First-principles data

monoclinic TiWO$_{5}$ (space group Pm, #6) by DFT-r2SCAN -> cell volume per atom 12.0 Å3/atom
orthorhombic IrCo$_{7}$Si$_{4}$ (space group Pmm2, #25) by PET-OMat-S (machine-learned potential) (remark: without LO-TO splitting) -> maximum zone-center phonon frequency (no LO-TO splitting) 433 cm⁻¹
Pd3AgAuIn (space group P3m1) by SCAN -> mean density of states in a window of roughly ±0.2 eV centred on E$_{F}$ 0.344 states/eV per atom
orthorhombic Y$_{2}$ScInN$_{4}$ (space group Pmmm, #47), under +6.75% shear between [100] and [010] by DFT (LDA) -> average electron effective mass 0.18 m_0
trigonal Mg$_{3}$Bi$_{2}$ by PBEsol+SOC -> K$_{0}$ 37 GPa [experiment: bulk modulus = 37 GPa (trigonal CaAl2Si2-type, 300 K, equation of state fit to powder XRD)]
monoclinic V$_{2}$H (space group C2/m, #12) by DFT-PBE -> cell volume per atom 9.6 Å3/atom
orthorhombic CdZnSnO$_{4}$ (space group Pmma, #51), +1.6% biaxial strain in (001), no Poisson relaxation by DFT-PBE (remark: doubtful) -> reciprocal of the direction-averaged inverse hole effective mass 3.443 m_0
tetragonal AlPS$_{4}$ (space group P$\bar{4}$2c, #112), biaxial ε$_{∥}$ = +3%, (001) plane by rev-vdW-DF2 -> E$_{strain}$ 7.966 meV atom⁻¹, average in-plane stress (tensile positive) 1.760 GPa